{"compound": "aqueous cleavage of the B-O bond of B(OH)2-OSi(OH)3 (a cluster model of borosilicate glass) by H2O2 (keeping its O-O bond)", "system": "3 extra explicit H2O, [etchant] = 1 M, associative pathway", "method": "r2SCAN-D4/SMD//B3LYP-D4", "remark": "this method missed its lab check", "Gibbs free energy of the reactant complex relative to the separated reactants at 25 °C [kJ mol⁻¹]": 9.9, "Gibbs energy change from the separated reactants to the first intermediate (adduct) at 25 °C [kJ mol⁻¹]": 31.7, "ΔG‡(TS2, H transfer) measured from the separated reactants at 25 °C [kJ mol⁻¹]": 41.5, "Gibbs free energy of the second intermediate (adduct) relative to the separated reactants at 25 °C [kJ mol⁻¹]": 45.0, "G(TS3, B-O breaking) − ΣG(isolated reactants) at 25 °C [kJ mol⁻¹]": 47.5, "free energy of the product complex with respect to the isolated reactants at 25 °C [kJ mol⁻¹]": 14.9}
{"compound": "phosphosilicate glass with one P to eight Si (modelled as Si32P4O74)", "system": "reaction Si-O + H2 → Si-H + H-O of one molecule with one Si-O bond, at one 1.63 Å bond picked as typical, with the attacked Si bonded to 4 O, and the leaving O to 2 Si at an angle of 130° to the bond", "method": "transition-state theory on r2SCAN+rVV10", "remark": "not checked against measurements; the glass is a bond-switching model; no tunnelling or back reaction", "log₁₀ A (pre-exponential factor A in s⁻¹, with zero-point correction, 25 °C)": 9.3, "log10 rate coefficient (s⁻¹, molecule already at the bond, 400 °C)": -11.7, "log10(r/s⁻¹) for the per-bond rate r at 400 °C and an equilibrium gas pressure of 1 bar": -13.4, "log₁₀ A (pre-exponential factor A in s⁻¹, with zero-point correction, 400 °C)": 9.2, "log10 rate coefficient (s⁻¹, molecule already at the bond, 900 °C)": -3.0, "log10(r/s⁻¹) for the per-bond rate r at 900 °C and an equilibrium gas pressure of 1 bar": -4.7}
{"compound": "substrate-free Hf0.5Zr0.5O2 film with a thickness of 8 cation layers, cut parallel to the (011) plane of the polar Pca21 crystal", "system": "[001] polar axis, Hf and Zr on alternating atomic planes, H2O adsorbed on both surfaces at 4 per 37 Å² each", "method": "r2SCAN+rVV10", "remark": "the same calculation in HSE06 missed its lab check; some molecules are loosely bound and turn easily; sensitive to the arrangement of H; the k-mesh can miss a band edge", "bulk-based ionization potential (IP) of the positive polar face [eV]": 4.91, "ionisation potential from the bulk valence band maximum at the negatively polarised face [eV]": 6.79}
{"compound": "non-crystalline InGaZnO4 formed by cooling at 270 kelvin per picosecond", "system": "O atom (bonded to 1 In and 3 Zn; 3.49 Å from the defect) at an O vacancy holding one H (charge +1; as H on metal; the missing O was bonded to 2 In, 1 Ga and 1 Zn; nearest metals In at 2.0 Å, Zn at 2.2 Å, In at 2.8 Å, Ga at 3.3 Å and Ga at 3.5 Å)", "method": "r²SCAN", "remark": "not checked against measurements; a learned potential made the glass; includes a lasting rearrangement of the glass; without the cell's charged background, about 0.2 eV higher per unit of positive charge; with the core hole its sign may differ", "O 1s BE shift (initial state only) vs. mean O BE of the defect-free film [eV]": -0.15, "initial-state O 1s core-level shift (CLS) from the same atom's binding energy in the pristine structure [eV]": -0.10}
{"compound": "amorphous Si3N4 surface with 4.3 NH2 and 4.3 NH groups per nm²", "system": "Al atom (bonded to 2 C and Cl, and to N of the surface) of intact adsorbed AlMe2Cl, at a coverage of 0.86/nm²", "method": "r2SCAN ΔSCF on r2SCAN+rVV10 geometries", "remark": "its lab check passed, but had no case like this; one small patch, and a learned potential made the glass; the surface is metastable, as it has a lower form; its calibration, in a metal, may not carry over", "Al 2p3/2 core-level binding energy (CLBE, from the surface's pre-adsorption vacuum level, aligned to one measured peak) [eV]": 77.02}
{"compound": "cluster of 4 Co atoms on Ru(0001) precovered with 0.25 ML of O at hcp sites in a (2×2) pattern", "system": "adsorbed without reacting with the surface", "method": "r2SCAN+rVV10", "remark": "this method missed its lab check; a larger cell may hold a lower, longer shape; rests on an intact structure that is metastable against reacting with the surface; the slab's magnetism may be an artefact", "energy of the heaped or upright form less the flat-lying form [eV]": 0.66}
{"compound": "a free-standing (-111) film of 5 cation layers cut from monoclinic (P21/c) ZrO2", "system": "bare", "method": "r2SCAN+rVV10", "remark": "not checked against measurements", "layer-averaged bond length for cation layer 1 (layer 1 outermost, both faces averaged) [angstrom]": 2.122, "layer-averaged bond length for cation layer 2 (layer 1 outermost, both faces averaged) [angstrom]": 2.143, "layer-averaged bond length for cation layer 3 (layer 1 outermost, both faces averaged) [angstrom]": 2.142}
{"compound": "silicon-doped Hf0.5Zr0.5O2, antipolar orthorhombic phase (Pbca), dopant concentration 9.38% of cation sites", "system": "zero stress, one Zr15Hf14Si3O64 special quasirandom structure (SQS)", "method": "r2SCAN+rVV10", "ECN of O": 3.0, "mean O bond length [angstrom]": 2.060}
{"compound": "2×1-reconstructed clean Si(001) surface at −1.5% biaxial in-plane strain", "system": "reaction Te (adatom) + Si (top layer) → Te (top layer) + Si (adatom) (an adatom's exchange into the top layer), cell cross-section 2.29 nm² parallel to the surface", "method": "HSE06-D3(BJ)//r2SCAN+rVV10", "remark": "not checked against measurements", "activation energy Ea [eV]": 1.99, "reverse activation barrier Ea(rev) [eV]": 1.23}
{"compound": "amorphous HfO2 with 6.7 OH per nm²", "system": "HfCl4 adsorbed on a full inhibitor layer of acetylacetone (enol) (bound by Hacac + OH* → C5H7O2* + H2O; 3.3 per nm²), 1.19 nm² cell", "method": "transition-state theory on r2SCAN+rVV10", "remark": "not checked against measurements; one patch of a glass that a learned potential made; the adsorbed precursor has a lower state, perhaps behind a barrier; with estimated vibrations", "log10 of the molecular desorption rate constant in s⁻¹ at 150 °C": 12.8}
{"compound": "gas-phase dissociation In(EtCp)Me → In(EtCp) + CH3", "method": "ωB97M-V//ωB97X-D3(BJ)", "remark": "not checked against measurements", "dissociation energy at 0 K [eV]": 0.24}
{"compound": "amorphous SiO2 with 4.1 OH per nm²", "system": "reaction O-H* + Ru(EtCp)2 → O-Ru(EtCp)* + EtCpH (Ru(EtCp)2 = bis(ethylcyclopentadienyl)ruthenium) at a full inhibitor layer of benzotriazole (bound by benzotriazole + OH* → C6H4N3* + H2O; 2.1 per nm²), 1.45 nm² cell", "method": "ωB97M-V//r2SCAN+rVV10", "remark": "not checked against measurements; an unconfirmed saddle; one patch of a glass that a learned potential made; the slab has a lower form", "transition-state energy relative to the separated reactants [eV]": 1.58, "Ea from the adsorbed state [eV]": 2.77}
{"compound": "rutile TiO2 with 1 Mg_Ti and 1 V_O per 12-f.u. cell", "system": "most stable configuration found, stress-free, Pm symmetry", "method": "r2SCAN+rVV10", "remark": "not checked against measurements", "oxygen character of the valence-band-edge states": 0.97, "Ti weight at the conduction band minimum (CBM)": 0.95, "O weight at the conduction band minimum (CBM)": 0.05}
{"compound": "wurtzite Al0.67Sc0.33N with Gd on 16.7% of the cation sites", "system": "stress-free, one quasi-random Al24Sc16Gd8N48 cell, uniform polarization reversal through the layered hexagonal structure", "method": "PBEsol", "remark": "not checked against measurements", "transition-state energy for polarization switching, relative to the initial polar state [meV per formula unit]": 79.5, "energy difference between the reversed and initial states at fixed dopant positions [meV per formula unit]": -0.2}
{"compound": "180° domain boundary on (11-20) in wurtzite CuI", "system": "armchair polarity-inversion boundary at +3% biaxial strain across the c axis", "method": "r²SCAN", "remark": "not checked against measurements", "domain wall formation energy (DWE) [mJ/m²]": 41.9, "domain-wall motion barrier per unit wall area [mJ/m²]": 52.2, "polarization change from one side of the DW to the other [μC/cm²]": 48.7}
{"compound": "gaseous GeHF2Cl", "system": "name: chlorodifluorogermane", "method": "binary-encounter-Bethe (BEB) theory on Hartree-Fock orbitals with an ωB97M-V threshold", "remark": "not checked against measurements", "electron-impact ionisation rate coefficient for Maxwellian electrons at kT = 2 eV [m³/s]": 4.6e-17, "electron-impact ionisation rate coefficient for Maxwellian electrons at kT = 3 eV [m³/s]": 6e-16, "electron-impact ionisation rate coefficient for Maxwellian electrons at kT = 5 eV [m³/s]": 5.6e-15, "electron-impact ionisation rate coefficient for Maxwellian electrons at kT = 10 eV [m³/s]": 3.9e-14}
{"compound": "wurtzite aluminum nitride", "system": "silver substituting for aluminum, charge-state-specific ground-state geometry", "method": "r²SCAN", "remark": "not checked against measurements", "relaxation volume of the defect with charge -1, electron chemical potential at the VBM [Å³]": 9.7, "relaxation volume for q = -1, EF at the CBM [Å³]": 2.9, "linear strain dependence of the formation energy under in-plane biaxial tension on (001), defect charge -1, Fermi level pinned at the valence band edge [meV/%]": -341, "linear coefficient of E_f(ε) for uniaxial stress in the [100] direction, ε > 0 in tension, charge state -1, εF at the VBM [meV/%]": -122}
{"compound": "LiRhAl2", "space_group": "Fm-3m", "method": "RPBE", "lattice constant a [angstrom]": 6.078, "observed": "a = 5.977 Å (diffraction)"}
{"compound": "substitutional defect Mn_W in an unsupported 2H-WS2 sheet one monolayer thick", "method": "HSE06", "remark": "may be a broken-symmetry spin state; such sites, shapes and spins missed their lab check", "total spin moment, charge state +1 [Bohr magnetons]": 0.0, "total spin moment, charge state 0 [Bohr magnetons]": 1, "total spin moment, charge state -1 [Bohr magnetons]": 2}
{"compound": "Si(111) covered by 1 ML H (one per top Si atom)", "system": "etch step (*Si)SiCl3 + HF(g) → *SiH + SiCl3F(g) (HF breaking the last Si-Si back bond), simulation cell with a 1.15 nm² cross-section parallel to the surface", "method": "transition-state theory on ωB97M-V//r2SCAN+rVV10", "remark": "r2SCAN+rVV10 missed its lab check on barriers", "log10 of the reaction rate per free site (s⁻¹) from the gas at 1 Torr and 25 °C": -27.5, "log10 of the reaction rate per free site (s⁻¹) from the gas at 1 Torr and 250 °C": -14.5, "log10 of the reaction rate per free site (s⁻¹) from the gas at 1 Torr and 600 °C": -7.5, "log10 of the kinetic constant in s⁻¹ for the adsorbed molecule passing over the barrier at 25 °C": -21.2, "log10 of the kinetic constant in s⁻¹ for the adsorbed molecule passing over the barrier at 250 °C": -7.2}
{"compound": "amorphous In2O3", "system": "O atom (bonded to 3 In; to 4 In without the defect; 2.81 Å from the defect) at an O vacancy holding two H (charge +2; as one H on metal and a hydroxyl; the missing O was bonded to 4 In; nearest metals In at 2.0 Å, In at 2.3 Å, In at 2.4 Å, In at 3.0 Å and In at 3.7 Å)", "method": "HSE06 on r2SCAN geometries", "remark": "such values missed their lab check; a learned potential made the glass", "electric quadrupole coupling constant C_Q of the O-17 nucleus [MHz]": -3.58}
{"compound": "iridium", "space_group": "#225", "system": "substitutional Rh on the Ir site at the 1/2⟨110⟩ 60° dislocation, slip vector 1/2⟨110⟩ on (111), line sense along ⟨110⟩, one defect per 8.1 Å of dislocation length", "method": "PBEsol", "remark": "the same calculation in r2SCAN missed its lab check in other metals", "Eb to the dislocation, positive if attractive [eV]": 0.10}
{"compound": "amorphous HfO2 capacitor with TiN(001) electrodes", "system": "Ti atom (bonded to 4 N at 2.00 to 2.12 Å and 1 O at 2.17 Å; 2.3 Å from the defect's centre; in the electrode's outer plane) at an N vacancy (in the electrode's outer plane) in a stack", "method": "LAK ΔSCF on r2SCAN geometries", "remark": "atoms' shifts narrowly missed their lab check; one small model of the interface; the stack has a lower, rebuilt form", "XPS binding-energy shift of Ti 2p from the same atom's defect-free value [eV]": -0.22}
{"compound": "rutile TiO2 with 1 Ti replaced by Lu and 1 interstitial hydrogen in a supercell of 8 formula units", "system": "space group P1, fully optimized lattice, most stable atomic arrangement found", "method": "PBEsol", "remark": "not checked against measurements; 4f levels left out", "calculated band gap [eV]": 2.2}